Ag2HgSnSe4 (space group Pmn21), uniaxial [010] strain of +2%; GGA-PBEsol; V/N 27.5 Å³ per atom; vs experiment: unstrained Ag2HgSnSe4 (Pmn21): volume = 27.13 Å³/atom (diffraction)
Ti2FePtCo2Al2 (space group P-4m2); SevenNet-l3i5 (machine-learned potential); V/N 13.1 Å³ per atom
Ti4ReCo (space group Cmmm); r²SCAN; V/N 14.9 Å³ per atom
Ba3Hg4Ge2 (space group C2/m); GGA-PBEsol; V/N 29.7 Å³ per atom
Cr3RuAl4 (space group P4/mmm); r²SCAN+rVV10; V/N 13.9 Å³ per atom
orthorhombic AgCNS (space group Pnnm); GGA-PBEsol; V/N 19.6 Å³ per atom; vs experiment: volume = 20.16 Å³/atom (diffraction)
Rh5Sn3 (space group Cmmm); r²SCAN; V/N 16.0 Å³ per atom
LaPtAlGe (space group Cmcm), uniaxial [010] strain of -1%; MACE-MPA-0 (machine-learned potential); V/N 21.3 Å³ per atom
ordered HgSe0.8Te0.2 (space group R3m), biaxially strained by +1.5% in the (0001) plane; r²SCAN; V/N 31.4 Å³ per atom
BeP2 (beryllium diphosphide) (space group P21/c), biaxially strained by +0.5% in the (010) plane; CHGNet 0.3.0 (machine-learned potential); V/N 16.1 Å³ per atom
LuNiIn2 (space group Cmcm), biaxially strained by +1.2% in the (001) plane; r²SCAN; V/N 20.1 Å³ per atom
Li2CaAsP (space group Cm); r²SCAN; V/N 18.0 Å³ per atom
Sn3O4 (tritin tetroxide) (space group P21/c); rVV10; V/N 17.2 Å³ per atom
CdPd2Ag (space group Fm-3m); rSCAN; V/N 16.5 Å³ per atom
ordered MnAl1.5Ga1.5 (space group C222), biaxially strained by +1.2% in the (001) plane; HSE (remark: doubtful); V/N 16.4 Å³ per atom
CoNb6 (space group I4/mmm), +1.5% uniaxial strain along [001]; GGA-PBEsol; V/N 16.5 Å³ per atom
Rb2ZrI3Br3 (space group R-3m); r²SCAN; V/N 40.3 Å³ per atom
Nb3CrAl2C2 (space group P3m1); GGA-PBEsol; V/N 13.5 Å³ per atom
TiFePb2O6 (space group Fm-3m); r²SCAN; V/N 11.9 Å³ per atom
Ga3NAs2 (space group I-4m2), biaxially strained by +1.6% in the (001) plane; r²SCAN; V/N 18.7 Å³ per atom
V5Pd (space group C2/m); PET-OMAD-S (machine-learned potential); V/N 13.2 Å³ per atom
CrMoPt2Ni12 (space group Cmmm); GGA-PBEsol; V/N 11.3 Å³ per atom
MgIn7La4Pt2Li2 (space group P1), biaxially strained by -1% in the (001) plane; r²SCAN; V/N 23.9 Å³ per atom
LiAg2Cl3 (space group Fmmm); LDA; V/N 18.5 Å³ per atom